Simulation summary

ordered In0.5Ga0.5As(11-20) (space group P3m1, no. 156), thickness t = 8.3 Å by r2SCAN0 -> calculated smallest valence-to-conduction band gap at the same k-point 2.739 eV; vs expt.: bulk In0.5Ga0.5As (alloy, F-43m): band gap 0.81 eV
Ge3 Si2 Sn1(100) (space group I-4m2, no. 119), slab thickness 8.1 Å, H-passivated by PBE0@PBE -> calculated smallest valence-to-conduction band gap at the same k-point 2.158 eV
orthorhombic CsPbBr3 by PBEsol+D3 -> calculated smallest valence-to-conduction band gap at the same k-point 2.875 eV
ordered In0.75Al0.25P(11-20) (space group P3m1, no. 156), thickness t = 10.2 Å by HSE06@PBE -> calculated smallest valence-to-conduction band gap at the same k-point 2.252 eV; vs expt.: In0.75Al0.25P (alloy, P63mc): band gap 2.05 eV (nanostructure, 300 K, cathodoluminescence)
Al1 B3 Ga2 N6(010) (space group Cm, no. 8), thickness t = 12.9 Å by HSE03 (remark: doubtful: the cells may differ in a second way, such as a distortion that only some of them made, so their differences needn't come from the stated change) -> calculated smallest valence-to-conduction band gap at the same k-point 2.746 eV
ordered LiCl0.75Br0.25(11-20) (space group R-3m, no. 166), thickness t = 9.3 Å by DFT-HSE06 -> calculated smallest valence-to-conduction band gap at the same k-point 5.687 eV
Ge1 Li2 O3(100) (space group Cmc21, no. 36), thickness t = 4.8 Å by HSE06@PBE -> calculated smallest valence-to-conduction band gap at the same k-point 5.470 eV; vs expt.: bulk Ge1 Li2 O3 (Cmc21): optical gap 6.0 eV
wurtzite InP(10-10) (space group P63mc, no. 186), thickness t = 10.8 Å by HSE06@PBE -> calculated smallest valence-to-conduction band gap at the same k-point 1.687 eV; vs expt.: InP (P63mc): band gap 1.42 eV (nanostructure, 300 K, photoluminescence)
scotlandite (PbSO3), (010) slab, thickness t = 8.0 Å by DFT-PBEsol -> calculated smallest valence-to-conduction band gap at the same k-point 2.588 eV
Mo2 S6 W1 (space group Cm, no. 8), two-dimensional structure, 2-layer by HSE06@PBE -> calculated smallest valence-to-conduction band gap at the same k-point 2.193 eV
Al6 As2 P3 Sb1 (space group C2, no. 5) by DFT-PBE -> calculated smallest valence-to-conduction band gap at the same k-point 1.173 eV
GaAl4Sb5 (space group R3m), (11-20) surface, 8.7 Å film by DFT (LDA) -> calculated smallest valence-to-conduction band gap at the same k-point 1.147 eV; vs expt.: Al0.8Ga0.2Sb (alloy, F-43m): band gap 1.49 eV (300 K, cast ingot, p-type 8.6e17 to 2.8e18 cm-3, optical)
Ga1 Li1 S2, film with its surfaces parallel to the (11-20) planes, roughly 8 angstroms thick, using the ordered phase's crystallographic axes, outermost sulfur atoms replaced by tellurium by r2SCAN+rVV10 -> calculated smallest valence-to-conduction band gap at the same k-point 2.086 eV
Ge-I(111), slab thickness 16.6 Å, H-passivated by HSEsol -> calculated smallest valence-to-conduction band gap at the same k-point 0.778 eV
ZrSnS4 (space group P2/m), sheet, 2 layers by r2SCAN+D3(BJ) -> calculated smallest valence-to-conduction band gap at the same k-point 1.256 eV
Ga1 S1 (space group P63mc, no. 186), two-dimensional structure, 3-layer by HSE06@PBE -> calculated smallest valence-to-conduction band gap at the same k-point 2.950 eV; vs expt.: bulk Ga1 S1 (phase not stated): smallest direct gap 3.05 eV (single crystal, 77 K)
Hf1 S5 Se1 Sn2 (space group Cm, no. 8) by PBE+D3(BJ) -> calculated smallest valence-to-conduction band gap at the same k-point 0.824 eV
rock-salt LiCl(110), thickness t = 7.2 Å by DFT-HSE06 -> calculated smallest valence-to-conduction band gap at the same k-point 6.273 eV; vs expt.: bulk LiCl (Fm-3m): band gap 9.5 eV (approximate, exciton absorption not clearly separated, optical absorption)
ordered Hf0.5Zr0.5O2(100) (space group Pmmn, no. 59), thickness t = 7.2 Å by DFT-PBEsol -> calculated smallest valence-to-conduction band gap at the same k-point 3.570 eV
In2AsSb (space group Pmn21), (100) surface, 4.5 Å film by HSEsol -> calculated smallest valence-to-conduction band gap at the same k-point 1.980 eV; vs expt.: InAs0.50Sb0.50 (alloy, zinc blende, F-43m): band gap 0.11 eV (film, 5 K, magneto-infrared transmission)
ordered Hg0.5Mg0.5Te(11-20) (space group R3m, no. 160), thickness t = 4.6 Å by HSE06@PBE -> calculated smallest valence-to-conduction band gap at the same k-point 2.641 eV
Bi1 Sb1 Te3 (space group R3m, no. 160), two-dimensional structure, 2-layer by revPBE+D3 -> calculated smallest valence-to-conduction band gap at the same k-point 0.532 eV
wurtzite ZnO(10-10) (space group P63mc, no. 186), thickness t = 8.4 Å by PBE+rVV10L -> calculated smallest valence-to-conduction band gap at the same k-point 0.990 eV; vs expt.: bulk ZnO (P63mc): band gap 3.4 eV
Mg2Si (space group Fm-3m), (110) surface, 4.5 Å film by DFT-HSE06 -> calculated smallest valence-to-conduction band gap at the same k-point 1.113 eV; vs expt.: bulk Mg2Si (fluorite, Fm-3m): smallest direct gap 2.1 eV (Γ15 to Γ1 transition, from optical spectra)